Computed values

Q: What does HSEsol give for Ni6Pd2CoFe3 [P4mm, #99] (+1% (110) biaxial strain)?
A: The magnetic moment per atom is 1.45 μ_B/atom.

Task: estimate the DFT (PBEsol) result for Mn2CoSn [F-43m] (at 15 GPa).
Answer: magnetic moment per atom 0.75 μ_B/atom
As measured, Mn2CoSn (F-43m) at ambient pressure has a saturation moment per atom of 0.745 μB (polycrystal, 5 K, SQUID).

Q: What does DFT (LDA) give for PdMnS2 [R-3m, #166]?
A: The magnetic moment per atom is 0.47 μ_B/atom.

Task: estimate the HSE06+D3(BJ) result for TaMn2S6 [C2/m] (spins ferromagnetic).
Answer: magnetic moment per atom 0.74 μ_B/atom

Q: What does DFT (r2SCAN) give for SnFeRuZr [F-43m, #216] (in the unit cell of ZrRuFeGe)?
A: The magnetic moment per atom is 0.00 μ_B/atom.

Q: What does rMS-RPBEl give for YReNi4 [F-43m] (on the lattice of YMnNi4)?
A: The magnetic moment per atom is 0.66 μ_B/atom.

Task: estimate the DFT (LDA) result for TiReS4 [P-3m1] (at 2 GPa).
Answer: magnetic moment per atom 0.03 μ_B/atom

Task: estimate the hybrid DFT (HSE06) result for InPt2Cr [P4/mmm, #123] (-2.4% (001) biaxial strain) (remark: doubtful: the run may have ended in a false, metastable or unconverged electronic or spin state).
Answer: magnetic moment per atom 0.02 μ_B/atom

Task: estimate the r²SCAN+rVV10 result for 2H-VS2 ([1-100], [0001] shear strain component = +3.6%).
Answer: magnetic moment per atom 0.32 μ_B/atom

Q: What does hybrid DFT (HSE06) give for GaFeCr2N [P4/mmm, #123]?
A: The magnetic moment per atom is 2.00 μ_B/atom.

Task: estimate the DFT (PBEsol) result for VInF6 [Fm-3m, #225].
Answer: magnetic moment per atom 0.25 μ_B/atom

Q: What does AM05 give for OsCsF6 [R-3m, #166] (under uniaxial strain of +0.5% in the [1-100] direction)?
A: The magnetic moment per atom is 0.38 μ_B/atom.

Q: What does DFT (r2SCAN) give for CuMnS2 [P63/mmc]?
A: The magnetic moment per atom is 0.94 μ_B/atom.

Task: estimate the TM result for AlCo3Ti2 [P4/mmm, #123].
Answer: magnetic moment per atom 0.35 μ_B/atom

Task: estimate the TM result for NiO [R-3m] (-0.75% uniaxial strain along [1-100]).
Answer: magnetic moment per atom 0.00 μ_B/atom

Q: What does DFT (PBEsol) give for FePt5 [Cmmm]?
A: The magnetic moment per atom is 0.75 μ_B/atom.